First-principles data

| Crystal | Space group | Case | measured | Method | Remark | Result |
|---|---|---|---|---|---|---|
| Heusler Ni2VSn | Fm-3m | - | - | vdW-DF-cx | - | E_form -0.14 eV per atom |
| alpha-bismuth telluride | - | - | a = 4.38, c = 30.57 Å | r²SCAN+rVV10 | - | a-axis lattice constant 4.393 Å; cell parameter along the c axis 31.470 Å |
| calcite calcium carbonate | R-3c | - | formation enthalpy = -1206.9 kJ/mol (298 K) | SCAN | - | E_form -2.47 eV per atom |
| Cu2CdSiS4 | Pmn21 | - | - | B3LYP | - | E_form -0.67 eV per atom |
| CaB6 | Pm-3m | - | bulk modulus = 170 GPa (powder, synchrotron XRD in a diamond anvil cell at room temperature) | optB88-vdW | - | incompressibility 152 GPa |
| ZnSO4·7H2O | P212121 | - | - | AM05 | - | a-axis lattice constant 6.717 Å; lattice parameter b 11.914 Å; cell parameter along the c axis 12.139 Å |
| Hf5Sn3 | P63/mcm | - | volume = 22.19 Å³/atom (diffraction) | revPBE | - | average volume per atom 22.5 Å^3/atom |
| CsTa3O6(SeO3)2 | P-3m1 | - | - | B3LYP | - | E_form -2.33 eV per atom |
| full-Heusler Ru2TiSi | - | - | - | vdW-DF3-opt2 | - | E_form -0.87 eV per atom |
| rhodium metal | - | - | cohesive energy = 133 kcal/mol (300 K, heat of atomization) | r2SCAN meta-GGA | - | atomization energy per atom 5.44 eV per atom |
| Heusler Co2TiSn | Fm-3m | - | formation enthalpy = -154 kJ/mol (powder, 298 K, high-temperature direct synthesis calorimetry) | HSE06 hybrid DFT | - | E_form -0.43 eV per atom |
| Cd4As2I3 | Pa-3 | - | a = 12.993 Å (diffraction) | GGA-PBE | - | a-axis lattice constant 13.293 Å |
| rock-salt YbSe | Fm-3m | - | bulk modulus = 61 GPa | GGA-PBE | - | incompressibility 50 GPa |
| LaAu2Ge2 | I4/mmm | - | - | BEEF-vdW | - | longitudinal elastic wave velocity 3.42 km/s; shear sound velocity 1.73 km/s; characteristic Debye temperature Θ 205 K |
| 2H-WSe2 | P63/mmc | on the r2SCAN+rVV10 structure | smallest direct gap = 1.71 eV (2H, 77 K, A exciton transition energy, exciton binding not added) | G0W0@r²SCAN, plus r²SCAN's shift by spin-orbit coupling | - | theoretical min. direct gap 1.71 eV |
| 211 MAX phase Ta2AlC | - | - | - | r²SCANh | the same as without the splitting, since it is a metal in r²SCANh | maximum Gamma-point phonon wavenumber with the LO-TO correction 680 cm-1 |